Calculated properties

At the PBEsol level, AgInSTe (space group R3m) shows a volume of 22.6 Å^3/atom. According to MACE-MPA-0+D3(BJ) (machine-learned potential), InAlO₃ (space group R32) has a volume of 10.7 Å^3/atom. According to PBEsol, Pb₃CdSn₂TeSe₅ (space group Cmmm) has a volume of 27.6 Å^3/atom. According to r2SCAN+rVV10, In4AlGaN6 (space group Cm) has a volume of 13.8 Å^3/atom. At the PBEsol level, HfZrGe₂O₈ (space group P2) shows a volume of 12.2 Å^3/atom. At the MACE-MPA-0 (machine-learned potential) level, Cd₃HgTe₄ (space group P4̄3m) shows a volume of 36.9 Å^3/atom. According to rigid-ion Morse (force field), polar orthorhombic zirconium(IV) oxide has a volume of 11.4 Å^3/atom. Experimentally, ZrO2 (Pca21) has a volume of 11.28 Å³/atom (diffraction). At the PET-OMAD-S (machine-learned potential) level, orthorhombic platinum monosilicide (space group Pnma) shows a volume of 14.9 Å^3/atom. Experiment gives it a volume of 14.79 Å³/atom (diffraction). At the PET-MAD-S 1.6+D3(BJ) (machine-learned potential) level, WMoO4 (space group Cm) shows a volume of 11.6 Å^3/atom. At the PET-OMat-S (machine-learned potential) level, FePtNi (space group P3m1) shows a volume of 13.1 Å^3/atom. At the PBE+D3(BJ) level, Bi₄SeS₅ (space group Pm) shows a volume of 26.0 Å^3/atom. At the EAM (force field) level, Ni₅Ag₂ (space group C2/m) shows a volume of 13.2 Å^3/atom. At the revPBE level, rutile HfO2 (space group P42/mnm) shows a volume of 13.0 Å^3/atom. Experimentally, HfO2 (P21/c) has a volume of 11.53 Å³/atom (diffraction). According to PBE+D3(BJ), magnesium monoxide has a volume of 9.5 Å^3/atom. In the lab, it shows a volume of 9.34 Å³/atom (diffraction). At the PBEsol level, Si₂GeC (space group P4̄m2) shows a volume of 15.2 Å^3/atom. According to PET-OMat-S (machine-learned potential), Ti₂Ni₂GeSi (space group Pmn2₁) has a volume of 13.6 Å^3/atom. At the MACE-MPA-0 (machine-learned potential) level, K₂Cd₂O₃ (space group P2₁/c) shows a volume of 19.3 Å^3/atom. Experiment gives it a volume of 18.24 Å³/atom (diffraction). According to PBE+D3(BJ), CdSnGe₂Te₂ (space group R3m) has a volume of 30.1 Å^3/atom. At the PBE level, Al₂GaNb₃N₈ (space group Pm) shows a volume of 14.0 Å^3/atom. According to PBE, In₃Al₂P₃As₂ (space group R3m) has a volume of 25.3 Å^3/atom. According to r2SCAN, TlAlPSb (space group P3m1) has a volume of 27.9 Å^3/atom. At the PBEsol level, Ga₂Al₃As₅ (space group Cm) (remark: doubtful: it relaxed to a cell whose proportions differ from the given one's by over 8%) shows a volume of 22.8 Å^3/atom. According to PBEsol, InBAl₈As₆Sb₄ (space group Pm) has a volume of 24.8 Å^3/atom. According to PBEsol, Zn₅S₂Te₃ (space group R3m) has a volume of 24.3 Å^3/atom. At the PBE level, FeSi-type ruthenium monosilicide shows a volume of 13.3 Å^3/atom. At the PBE level, TiSiC₂ (space group P6₃mc) shows a volume of 11.9 Å^3/atom. According to SCC-DFTB (tight binding), beta-tin Si (space group I41/amd) has a volume of 16.6 Å^3/atom. Measurements on Si (Fd-3m) find a volume of 20.02 Å³/atom (300 K, diffraction). At the LDA level, 2H-TaS2 (space group P63/mmc) shows a volume of 17.8 Å^3/atom. In the lab, it shows a volume of 19.18 Å³/atom (diffraction). According to PBEsol, Hf₅NbN₆ (space group C2/m) has a volume of 11.2 Å^3/atom. According to PBEsol, Al₂Cu (space group P3̄m1) has a volume of 14.4 Å^3/atom. Measurements on Al2Cu (I4/mcm) find a volume of 14.96 Å³/atom (diffraction). According to PET-OMAD-S (machine-learned potential), AuCuGe₂ (space group P3̄m1) has a volume of 16.9 Å^3/atom. According to PBE, V2TaNbO8 (space group C222) has a volume of 12.5 Å^3/atom.